{"compound": "InSe", "space_group": "C2/m", "measured": "InSe (R3m): formation enthalpy -118 kJ/mol (powder, 298 K, standard enthalpy from Barin's thermochemical tables)", "method": "r²SCAN+rVV10", "formation energy [eV per atom]": -0.63}
{"compound": "CdGa2SiAs4", "space_group": "I-42m", "method": "HSE06", "formation energy [eV per atom]": -0.31}
{"compound": "CaPt2As2", "space_group": "P4/nmm", "method": "r²SCAN", "formation energy [eV per atom]": -0.78}
{"compound": "ScIr2In", "space_group": "P4/mmm", "method": "PBEsol", "magnetic moment [μB per atom]": 0.00}
{"compound": "NaLaO2", "space_group": "I4_1/amd", "method": "HSE06", "volume [Å³ per atom]": 16.4}
{"compound": "Li2MgPdO3", "space_group": "Pmmm", "system": "temperature: 300", "method": "Boltzmann equation in PET-MAD, on a structure that the potential relaxed and DFT didn't", "mean lattice thermal conductivity at 300 K by the Boltzmann equation in a learned potential [W/(m K)]": 15.45, "lattice thermal conductivity in its best direction at 300 K by the Boltzmann equation in a learned potential [W/(m K)]": 27.85, "lattice thermal conductivity in its worst direction at 300 K by the Boltzmann equation in a learned potential [W/(m K)]": 8.28, "ratio of the best direction's lattice thermal conductivity to the worst's at 300 K by the Boltzmann equation in a learned potential": 3.36, "mean lattice thermal conductivity with one isotope of each element at 300 K by the Boltzmann equation in a learned potential [W/(m K)]": 16.02, "mean width of the phonons, as a share of their frequency, at 300 K by the Boltzmann equation in a learned potential [%]": 1.8}
{"compound": "AgAuTe", "space_group": "Cmcm", "method": "HSE06", "magnetic moment [μB per atom]": 0.00}
{"compound": "Sb3S4Cl", "space_group": "P21/m", "method": "r²SCAN+rVV10", "magnetic moment [μB per atom]": 0.00}
{"compound": "CdZrO3", "space_group": "R-3", "method": "r²SCAN+rVV10", "magnetic moment [μB per atom]": 0.00}
{"compound": "NO3Br", "space_group": "P2_1/m", "method": "HSE06", "calculated band gap [eV]": 4.11}
{"compound": "La3Ga2AlH18", "space_group": "P-3", "method": "r²SCAN", "density [g/cm³]": 4.30}
{"compound": "CaSnO3", "space_group": "R-3", "measured": "CaSnO3 (perovskite type, Pnma): density 5.572 g/cm³ (X-ray cell volume)", "method": "r²SCAN", "density [g/cm³]": 5.14, "energy above competing phases [meV/atom]": 12, "cohesive energy [eV/atom]": 5.23}
{"compound": "CaZnI", "space_group": "P-3m1", "method": "r²SCAN+rVV10", "least plasma energy over polarisations [eV]": 0.26, "share of sunlight that a flat surface absorbs [%]": 53, "plasmonic quality −ε1/ε2 at 633 nm": 0.00, "reflectance at 633 nm [%]": 49}
{"compound": "CsHgSbSe3", "space_group": "Cmcm", "method": "r²SCAN+rVV10", "volume [Å³ per atom]": 31.0}
{"compound": "half-Heusler NaMgP", "method": "r²SCAN+rVV10", "formation energy [eV per atom]": -0.67}
{"compound": "Na2SrZnSb2", "space_group": "P2_1/m", "method": "r²SCAN", "volume [Å³ per atom]": 28.1}
{"compound": "KPt4Ge", "space_group": "P-6m2", "method": "HSE06+D3", "density [g/cm³]": 13.75, "energy above competing phases [meV/atom]": 120}
{"compound": "K2O2", "space_group": "P-62m", "measured": "K2O2 (Cmce): density 2.4 g/cm³", "method": "r²SCAN+rVV10", "density [g/cm³]": 2.61, "energy above competing phases [meV/atom]": 23, "cohesive energy [eV/atom]": 3.09}
{"compound": "TiZn7", "space_group": "Fm-3m", "method": "r²SCAN", "density [g/cm³]": 7.14, "energy above competing phases [meV/atom]": 62, "cohesive energy [eV/atom]": 1.92, "states at Fermi level [per eV per atom]": 0.56}
{"compound": "TeO2Cl2", "space_group": "Cmce", "method": "r²SCAN+D4", "calculated band gap [eV]": 1.26}
{"compound": "ThSbTe", "space_group": "Immm", "method": "r²SCAN+rVV10", "volume [Å³ per atom]": 32.6}
{"compound": "Rb2HgF4", "space_group": "I4/mmm", "method": "r²SCAN", "remark": "without LO-TO splitting", "highest zone-center phonon [cm⁻¹]": 379}
{"compound": "BaTa2S4", "space_group": "P222_1", "method": "the Wannier-Mott model (on r²SCAN's masses and permittivity)", "radius of the exciton by the Wannier-Mott model [Å]": 18.8, "binding energy of the exciton by the Wannier-Mott model [eV]": 0.035}
{"compound": "Li4HgP2", "space_group": "Immm", "method": "r²SCAN, of the electrons alone, at long wavelengths", "birefringence": 0.622, "refractive index": 2.267}
{"compound": "Sr2Pt2Cd", "space_group": "Immm", "method": "phonons alone in r²SCAN, at 300 K", "mean free path of electrons at 300 K in r2SCAN [nm]": 12.3}
{"compound": "Ga2GeS5", "space_group": "Imm2", "method": "r²SCAN", "least principal strain coefficient in a field along the polar axis [pC/N]": -0.3, "largest coupling of a shear thickness vibration [%]": 1.9, "largest transverse coefficient e31,f of a clamped film [C/m²]": 0.19, "largest harvesting figure e31,f²/ε [GPa]": 0.5}
{"compound": "Hg2SCN", "space_group": "C2/m", "method": "optB88-vdW", "volume [Å³ per atom]": 22.6}
{"compound": "TlPaO4", "space_group": "P4/nbm", "method": "r²SCAN, of the electrons alone, at long wavelengths", "refractive index": 2.479, "birefringence": 0.034}
{"compound": "OsSn2", "space_group": "Fm-3m", "method": "r²SCAN", "magnetic moment [μB per atom]": 0.00}
{"compound": "YZn2", "space_group": "Imma", "method": "isotropic Eliashberg theory in PBEsol", "superconducting temperature by isotropic Eliashberg theory [K]": 0.5}
{"compound": "GeNCl", "space_group": "Pca2_1", "method": "rev-vdW-DF2", "volume [Å³ per atom]": 19.9}
{"compound": "Y3ThC4Cl4", "space_group": "Cm", "method": "r²SCAN+rVV10", "mean plasma frequency within the layers [eV]": 4.37}